* calcite-type ScBO$_{3}$, at 6 GPa: PET-OMat-S (machine-learned potential) average volume per atom 9.9 Å³ per atom; vs experiment: ScBO3 (R-3c) at ambient pressure: volume = 9.93 Å³/atom (diffraction)
* ordered LaSe$_{0.75}$S$_{0.25}$ [Pm-3m, no. 221]: DFT-PBE average volume per atom 27.7 Å³ per atom
* Mo2ZrSi2 [I4/mmm]: SevenNet-l3i5 (machine-learned potential) average volume per atom 16.7 Å³ per atom
* SiBr$_{4}$ [P2$_{1}$/c, no. 14]: r2SCAN+D3(BJ) average volume per atom 33.4 Å³ per atom; vs experiment: volume = 33.91 Å³/atom (147 K, diffraction)
* AuBr [I41/amd], at 4 GPa: MACE-MPA-0 (machine-learned potential) average volume per atom 26.5 Å³ per atom; vs experiment: AuBr (I41/amd) at ambient pressure: volume = 27.85 Å³/atom (diffraction)
* Y$_{2}$GeO$_{5}$ [C2/c, no. 15], -0.8% biaxial strain in the (001) plane: DFT-PBE average volume per atom 14.5 Å³ per atom; vs experiment: unstrained Y2GeO5 (C2/c): volume = 14.09 Å³/atom (300 K, diffraction)
* V$_{4}$CuCaO$_{12}$ [P-1, no. 2], +0.75% biaxial strain in the (001) plane: PET-OMat-S (machine-learned potential) average volume per atom 14.3 Å³ per atom
* orthorhombic NiGe [Pnma, no. 62], at 6 GPa: PET-OMAD-S (machine-learned potential) average volume per atom 12.6 Å³ per atom; vs experiment: NiGe (Pnma) at ambient pressure: volume = 13.40 Å³/atom (diffraction)
* vesignieite (BaH$_{2}$Cu$_{3}$V$_{2}$O$_{10}$) [C2/m, no. 12], +1% biaxial strain in the (010) plane: PET-MAD-S 1.6 (machine-learned potential) average volume per atom 11.8 Å³ per atom; vs experiment: unstrained BaH2Cu3V2O10 (C2/m): volume = 11.64 Å³/atom (diffraction)
* quartz (SiO$_{2}$) [P3$_{2}$21, no. 154]: WC average volume per atom 12.0 Å³ per atom; vs experiment: volume = 12.56 Å³/atom (298 K, diffraction)
* InCuSi$_{2}$O$_{6}$ [C2/c, no. 15]: DFT-PBE average volume per atom 14.9 Å³ per atom
* ordered AlAs$_{0.5}$Sb$_{0.5}$ [P3m1, no. 156]: PET-OMAD-S+D3(BJ) (machine-learned potential) average volume per atom 25.1 Å³ per atom
* ordered In$_{0.75}$Ga$_{0.25}$Se$_{0.5}$S$_{0.5}$ [P3m1, no. 156]: MACE-MPA-0+D3(BJ) (machine-learned potential) average volume per atom 27.2 Å³ per atom
* NbO$_{2}$ [I4$_{1}$/amd, no. 141], at 3 GPa: DFT-PBE average volume per atom 11.8 Å³ per atom; vs experiment: NbO2 (I41/a) at ambient pressure: volume = 11.71 Å³/atom (diffraction)
* AgSn3 [Pm-3m]: SevenNet-0 (machine-learned potential) average volume per atom 25.3 Å³ per atom
* ordered InTe$_{0.5}$S$_{0.5}$ [Fmmm, no. 69]: PET-MAD-S 1.6 (machine-learned potential) average volume per atom 29.9 Å³ per atom
* CuMo9NiPt [P4mm]: MACE-MPA-0 (machine-learned potential) average volume per atom 14.9 Å³ per atom
* ordered KCl$_{0.5}$Br$_{0.5}$ [R-3m, no. 166], +2.25% biaxial strain in the (0001) plane: DFT (LDA) average volume per atom 30.7 Å³ per atom
* defect chalcopyrite Ga$_{2}$HgS$_{4}$: DFT-PBEsol average volume per atom 22.2 Å³ per atom; vs experiment: volume = 22.21 Å³/atom (diffraction)
* ordered In$_{0.5}$Ga$_{0.5}$S [R3m, no. 160]: PBE+D3(BJ) average volume per atom 23.7 Å³ per atom
* CO2 [P3121]: MACE-MPA-0 (machine-learned potential) average volume per atom 7.4 Å³ per atom; vs experiment: CO2 (Pa-3): volume = 14.82 Å³/atom (150 K, diffraction)
* Hf2Zr3O10 [R-3m], at 4 GPa: TPSS average volume per atom 10.8 Å³ per atom
* MgCdZn3S5 [R3m]: PET-MAD-S 1.6 (machine-learned potential) average volume per atom 21.3 Å³ per atom
* ordered Ga$_{0.5}$Al$_{0.5}$P$_{0.75}$As$_{0.25}$ [Amm2, no. 38], +2.4% uniaxial strain along [010]: GFN1-xTB (tight binding) average volume per atom 22.3 Å³ per atom
* wurtzite GaP, +3% biaxial strain in the (0001) plane: PET-OMat-S (machine-learned potential) average volume per atom 22.0 Å³ per atom; vs experiment: unstrained GaP (F-43m): volume = 20.24 Å³/atom (diffraction)
* ordered Ba$_{0.5}$Sr$_{0.5}$TiO$_{3}$ [P4mm, no. 99], -1% biaxial strain in the (110) plane: DFT-PBEsol average volume per atom 12.1 Å³ per atom
* D022 Ni$_{3}$Ta [I4/mmm, no. 139], at 6 GPa: DFT-PBE average volume per atom 12.1 Å³ per atom; vs experiment: Ni3Ta (I4/mmm) at ambient pressure: volume = 12.26 Å³/atom (diffraction)
* gamma′-Co$_{3}$Ta: MACE-MPA-0 (machine-learned potential) average volume per atom 12.2 Å³ per atom; vs experiment: volume = 12.36 Å³/atom (diffraction)
* Zr$_{4}$CaO$_{8}$ [R-3m, no. 166]: DFT-PBEsol average volume per atom 15.1 Å³ per atom
* ordered GaP$_{0.5}$Sb$_{0.5}$ [R3m, no. 160], -2% biaxial strain in the (0001) plane: DFT-PBEsol average volume per atom 23.4 Å³ per atom
* Ta$_{5}$HfN$_{6}$ [P-6m2, no. 187]: MACE-MPA-0 (machine-learned potential) average volume per atom 10.9 Å³ per atom
* CuMgO8W2 [P2]: DFT-PBEsol average volume per atom 10.8 Å³ per atom